formula; space group; theory; remark; volume [Å³/atom]; measured
rock-salt AgCl; Fm-3m; PBE; -; 22; volume = 21.33 Å³/atom (diffraction)
Mn2PBr; P3m1; PET-OMat-S (machine-learned potential); "not the ground state; doubtful: it relaxed to a cell whose proportions differ from the given one's by over 8%"; 24; -